First-principles data

## InGa3O6 (Cm)
HSE06@PBE results
theoretical direct band gap: 3.649 eV
measured: In0.5Ga1.5O3 (alloy, monoclinic beta-Ga2O3 type (dominant), C2/m): band gap 4.55 eV (film)

## CsK (Pm-3m, #221), -1% (001) biaxial strain
PET-OMat-S (machine-learned potential) results
volume per atom: 93.6 Å^3/atom

## Sr3Zr2HfO9 (P4/mmm)
GGA-PBE results
remark: doubtful
hole effective mass mh* harmonically averaged over directions: 1.283 mₑ

## PbTi2SiO8 (P3m1), at 2 GPa
r²SCAN results
remark: doubtful
hole effective mass mh* harmonically averaged over directions: 1.395 mₑ

## Ag5CuSn2 (P2_1/m, #11), uniaxially strained by +2.4% along [001]
GGA-PBEsol results
electronic DOS in a window of about ±0.4 eV centered on the Fermi energy: 0.257 states/eV per atom
energy relative to the unstrained structure: 2.088 meV per atom
uniaxial stress (tension positive): 1.564 GPa

## PbCdBr4 (P2/m)
rev-vdW-DF2 results
K0: 17 GPa

## ZrNiSi2 (Pmn2_1, #31), +1.6% (001) biaxial strain, out-of-plane dimension fixed
DFT-LDA results
electronic DOS in a window of about ±0.2 eV centered on the Fermi energy: 0.274 states/eV per atom
energy relative to the unstrained structure: 8.860 meV per atom
mean in-plane stress (negative in compression): 6.247 GPa

## PbNi3S4 (Pmmm, #47)
DFT-LDA results
electronic DOS in a window of about ±0.2 eV centered on the Fermi energy: 0.474 states/eV per atom

## ScCu2InO4 (P-3m1, #164)
PBE+U results
theoretical direct band gap: 1.858 eV

## wurtzite GaP (P63mc)
r2SCAN+D4 results
remark: without LO-TO splitting
highest Γ-point phonon frequency: 381 cm⁻¹
measured: GaP (zinc blende, F-43m): highest zone-centre phonon 367.3 cm⁻¹ (300 K, Raman scattering)

## TaNbRu2 (P4/mmm, #123), -3% (100) biaxial strain
PET-OMat-S (machine-learned potential) results
energy relative to the unstrained structure: 30.90 meV per atom
mean in-plane stress (negative in compression): -9.315 GPa

## KAuC2N2 (R-3)
r²SCAN results
volume per atom: 22.2 Å^3/atom
measured: volume 22.41 Å³/atom (diffraction)

## Pb2ScTaS6 (C2/m, #12)
GGA-PBE results
avg. NN distance at the Sc site (6 neighbors): 2.575 Å

## Ta2WCN2 (Pm)
PET-OMat-S (machine-learned potential) results
K0: 311 GPa

## TaNbO5 (P2_1/m, #11), -3% (001) biaxial strain
PET-MAD-S 1.6 (machine-learned potential) results
volume per atom: 13.4 Å^3/atom

## V2STe2 (P-6m2), +1.8% shear strain between [1-100] and [11-20]
GGA-PBEsol results
remark: doubtful: the average over energy may be far from the value at the Fermi level itself, and can even change the other way
electronic DOS in a window of about ±0.2 eV centered on the Fermi energy: 0.480 states/eV per atom

## Hf3WTi2N6 (C2/m, #12), in the Hf3ZrTi2N6 lattice
LAK results
electronic DOS in a window of about ±0.4 eV centered on the Fermi energy: 0.426 states/eV per atom

## L11 CuPt (R-3m), on the lattice of RhPt
GGA-PBEsol results
electronic DOS in a window of about ±0.2 eV centered on the Fermi energy: 0.436 states/eV per atom
Fermi-surface average of vF: 7.381 10⁵ m/s

## BaAlGeH (P3m1, #156), uniaxially strained by -1.5% along [0001]
GGA-PBEsol results
remark: without LO-TO splitting
highest Γ-point phonon frequency: 1246 cm⁻¹
measured: unstrained BaAlGeH (P3m1): highest zone-centre phonon 1250 cm⁻¹ (powder, infrared and inelastic neutron scattering)

## Pb3Zr2TiO9 (Amm2, #38)
GGA-PBEsol results
volume per atom: 13.7 Å^3/atom

## Sr2TiMnO6 (Fm-3m)
HSE results
remark: not the ground state
maximum atom-resolved spin moment: 2.839 μ_B

## Ga6SeS5 (Cm, #8), +1% (100) biaxial strain
SevenNet-l3i5+D3(BJ) (machine-learned potential) results
volume per atom: 22.2 Å^3/atom

## CdSn5O6, 2D sheet
TPSS results
remark: doubtful
ionization potential: 4.78 eV

## ilmenite-type MnGeO3 (R-3, #148)
DFT-LDA results
theoretical direct band gap: 1.160 eV

## Fe3Pt2Co3 (P-4m2, #115), -1% (001) biaxial strain
PET-OMat-S (machine-learned potential) results
volume per atom: 12.5 Å^3/atom

## Si5C4Sn (R3m, #160)
GFN1-xTB (tight binding) results
remark: without LO-TO splitting
highest Γ-point phonon frequency: 804 cm⁻¹

## In5P2As2Sb (Imm2, #44)
PET-MAD-S 1.6 (machine-learned potential) results
arithmetic mean of the Voigt and Reuss shear moduli: 25.55 GPa
Hill Young's modulus EH: 66.55 GPa
Poisson's ratio (Hill): 0.303
HV (empirical estimate): 3.857 GPa
longitudinal acoustic velocity (polycrystalline average): 4.131 km/s
speed of sound (shear waves, polycrystal): 2.197 km/s

## InSb (Pmmn, #59), -3% [010] uniaxial strain, lateral dimensions fixed
PET-OMAD-S (machine-learned potential) results
energy relative to the unstrained structure: 9.880 meV per atom
uniaxial stress (tension positive): -4.198 GPa

## CoZrF6 (Fm-3m), on the lattice of CrZrF6
GGA-PBE results
total magnetic moment per atom: 0.38 Bohr magnetons per atom

## double perovskite Cs2KInF6
GGA-PBE results
lattice parameter a: 9.441 Å
density ρ: 4.213 g cm⁻³
average nearest-neighbor distance: 2.411 Å
minimum distance from Cs to its nearest neighbors: 3.347 Å
d_max from Cs to its first coordination shell: 3.347 Å

## ScCd2 (Fd-3m, #227)
GGA-PBEsol results
volume per atom: 21.2 Å^3/atom

## Pb2HfTiO6 (P4/mmm, #123), pressurized to 3 GPa
GGA-PBEsol results
volume per atom: 12.9 Å^3/atom